| compound | space group | system | method | remark | total magnetic moment per atom [μB/atom] | measured |
|---|---|---|---|---|---|---|
| Ba₂MnZn₂As₂O₂ | I4/mmm | biaxially strained by +0.5% in the (001) plane | AM05 | - | 0.54 | - |
| CrIr₃ | Pm-3m | biaxially strained by -1.5% in the (110) plane | LDA (VWN) | - | 0.28 | - |
| L12 PtFe3 | Pm-3m | - | DFT (r2SCAN) | - | 2.35 | saturation moment per atom 2.2 μB (Cu3Au (L1_2) type, ordered, extrapolated to 0 K, magnetization) |
| CuC₄N₂H₄Cl₂ | C2/m | - | rVV10 | - | 0.08 | - |
| Fe₃PtCo₂ | Cmmm | - | DFT-LDA | - | 1.73 | - |
| manganese aluminium boride MAB phase | - | biaxially strained by +2% in the (001) plane | DFT-LDA | - | 0.15 | - |
| L21 TaCo₂Al | - | - | DFT (PBEsol) | - | 0.49 | saturation moment per atom 0.375 μB |
| FeScF₆ | R-3 | at the lattice parameters of FeAuF₆ | r2SCAN+rVV10 | - | 0.62 | - |
| Zr₂FeZn₃ | R-3m | - | DFT (PBEsol) | - | 0.00 | - |
| MnCoZn₄ | P4/mmm | [100] axis strained by -3%, remaining dimensions unchanged | vdW-DF2 | - | 0.40 | - |
| RbNiH | Cmcm | - | hybrid DFT (HSE06) | - | 0.05 | - |
| Sr2RuAlO6 | Fm-3m | +1.5% biaxial strain in the (001) plane | hybrid DFT (HSE06) | not the ground state | 0.30 | - |
| CoNiAgIr | Pmm2 | under uniaxial strain of +1% in the [010] direction | DFT (PBEsol) | - | 0.65 | - |
| L12 Ni₃Pd | - | - | AM05+SOC | - | 0.60 | Ni0.75Pd0.25 (alloy, Fm-3m): saturation moment per atom 0.59 μB |
| Cr3Cu2 | I4/mmm | at 4 GPa | DFT (PBEsol) | doubtful | 0.28 | - |
| TiFe₄Au | F-43m | - | TM | doubtful | 1.36 | - |